{"formula": "KNi2Se2", "sg": "I4/mmm", "case": "under 8 GPa pressure", "xc": "DFT (PBEsol)", "phonon-limited in-plane resistivity ρ_ab at 300 K [μΩ cm]": 60.71, "c-axis ρ_e-ph at 300 K [μΩ cm]": 130.8, "dimensionless electron–phonon coupling λ_el-ph": 0.735, "electron mean free path λ (300 K) [nm]": 2.012, "expt.": "KNi2Se2 (I4/mmm) at ambient pressure: resistivity = 350 μΩ cm (polycrystal, 295 K)"}
{"formula": "Zr2N", "sg": "P-31m", "case": "with the lattice vectors of Zr2O", "xc": "DFT (PBEsol)", "phonon-limited in-plane resistivity ρ_ab at 300 K [μΩ cm]": 123.1, "c-axis ρ_e-ph at 300 K [μΩ cm]": 82.25, "dimensionless electron–phonon coupling λ_el-ph": 0.678, "electron mean free path λ (300 K) [nm]": 2.063}
{"formula": "Y2NiMg", "sg": "P4/mmm", "case": "on the lattice of Y2NiZn", "xc": "DFT (r2SCAN)", "phonon-limited in-plane resistivity ρ_ab at 300 K [μΩ cm]": 20.98, "dimensionless electron–phonon coupling λ_el-ph": 0.340, "electron mean free path λ (300 K) [nm]": 6.245}
{"formula": "Zr2MoB6", "sg": "P6/mmm", "xc": "DFT (r2SCAN)", "phonon-limited in-plane resistivity ρ_ab at 300 K [μΩ cm]": 20.89, "c-axis ρ_e-ph at 300 K [μΩ cm]": 22.04, "dimensionless electron–phonon coupling λ_el-ph": 0.697, "electron mean free path λ (300 K) [nm]": 5.012}
{"formula": "W2TiCuAl8", "sg": "P312", "xc": "DFT (r2SCAN)", "remark": "doubtful", "phonon-limited in-plane resistivity ρ_ab at 300 K [μΩ cm]": 125.9, "c-axis ρ_e-ph at 300 K [μΩ cm]": 144.9, "dimensionless electron–phonon coupling λ_el-ph": 0.489, "electron mean free path λ (300 K) [nm]": 2.717}
{"formula": "TiTaNb2Mo4", "sg": "R-3m", "xc": "DFT (r2SCAN)", "phonon-limited in-plane resistivity ρ_ab at 300 K [μΩ cm]": 13.08, "c-axis ρ_e-ph at 300 K [μΩ cm]": 13.53, "dimensionless electron–phonon coupling λ_el-ph": 0.588, "electron mean free path λ (300 K) [nm]": 6.006}
{"formula": "Nb2Al3", "sg": "P4/m", "xc": "DFT (PBEsol)", "phonon-limited in-plane resistivity ρ_ab at 300 K [μΩ cm]": 32.53, "c-axis ρ_e-ph at 300 K [μΩ cm]": 25.55, "dimensionless electron–phonon coupling λ_el-ph": 0.438, "electron mean free path λ (300 K) [nm]": 5.074}
{"formula": "Zr4C3N", "sg": "P4/mmm", "xc": "DFT (r2SCAN)", "phonon-limited in-plane resistivity ρ_ab at 300 K [μΩ cm]": 16.90, "c-axis ρ_e-ph at 300 K [μΩ cm]": 22.64, "dimensionless electron–phonon coupling λ_el-ph": 0.387, "electron mean free path λ (300 K) [nm]": 10.64}
{"formula": "WRuNi2", "sg": "P4/mmm", "xc": "DFT (r2SCAN)", "phonon-limited in-plane resistivity ρ_ab at 300 K [μΩ cm]": 20.62, "c-axis ρ_e-ph at 300 K [μΩ cm]": 18.57, "dimensionless electron–phonon coupling λ_el-ph": 0.333, "electron mean free path λ (300 K) [nm]": 7.647}
{"formula": "Sc2HfIn3", "sg": "P4/mmm", "xc": "DFT (r2SCAN)", "phonon-limited in-plane resistivity ρ_ab at 300 K [μΩ cm]": 20.41, "c-axis ρ_e-ph at 300 K [μΩ cm]": 37.30, "dimensionless electron–phonon coupling λ_el-ph": 0.232, "electron mean free path λ (300 K) [nm]": 7.125}
{"formula": "face-centered cubic Au", "case": "under uniaxial strain of +0.75% in the [111] direction", "xc": "DFT (PBEsol)", "phonon-limited in-plane resistivity ρ_ab at 300 K [μΩ cm]": 2.385, "c-axis ρ_e-ph at 300 K [μΩ cm]": 2.465, "dimensionless electron–phonon coupling λ_el-ph": 0.168, "electron mean free path λ (300 K) [nm]": 36.15, "expt.": "unstrained Au (Fm-3m): resistivity = 2.22 μΩ cm (293 K), resistivity = 2.3 μΩ cm (298 K), electron–phonon coupling constant = 0.13 (femtosecond pump-probe reflectivity)"}
{"formula": "LaRhP", "sg": "I41md", "xc": "DFT (r2SCAN)", "phonon-limited in-plane resistivity ρ_ab at 300 K [μΩ cm]": 66.18, "c-axis ρ_e-ph at 300 K [μΩ cm]": 90.32, "dimensionless electron–phonon coupling λ_el-ph": 0.602, "electron mean free path λ (300 K) [nm]": 2.970, "expt.": "electron–phonon coupling constant = 0.52"}
{"formula": "Cu3Sn", "sg": "P63/mmc", "xc": "DFT (r2SCAN)", "phonon-limited in-plane resistivity ρ_ab at 300 K [μΩ cm]": 7.752, "c-axis ρ_e-ph at 300 K [μΩ cm]": 6.540, "dimensionless electron–phonon coupling λ_el-ph": 0.315, "electron mean free path λ (300 K) [nm]": 14.23, "expt.": "Cu3Sn (Cmcm): resistivity = 8.93 μΩ cm (polycrystal, 295 K, van der Pauw); Cu3Sn (phase not stated): resistivity = 8.93 μΩ cm (298 K)"}
{"formula": "SrMg3La2", "sg": "P4/mmm", "xc": "DFT (r2SCAN)", "phonon-limited in-plane resistivity ρ_ab at 300 K [μΩ cm]": 67.51, "c-axis ρ_e-ph at 300 K [μΩ cm]": 85.95, "dimensionless electron–phonon coupling λ_el-ph": 0.447, "electron mean free path λ (300 K) [nm]": 3.802}
{"formula": "tetragonal SrCuO2", "xc": "DFT (PBEsol)", "phonon-limited in-plane resistivity ρ_ab at 300 K [μΩ cm]": 6.604, "c-axis ρ_e-ph at 300 K [μΩ cm]": 725.0, "dimensionless electron–phonon coupling λ_el-ph": 0.140, "electron mean free path λ (300 K) [nm]": 22.01}
{"formula": "SrZnCuGe2", "sg": "I-4m2", "xc": "DFT (r2SCAN)", "phonon-limited in-plane resistivity ρ_ab at 300 K [μΩ cm]": 13.66, "c-axis ρ_e-ph at 300 K [μΩ cm]": 18.63, "dimensionless electron–phonon coupling λ_el-ph": 0.305, "electron mean free path λ (300 K) [nm]": 13.57}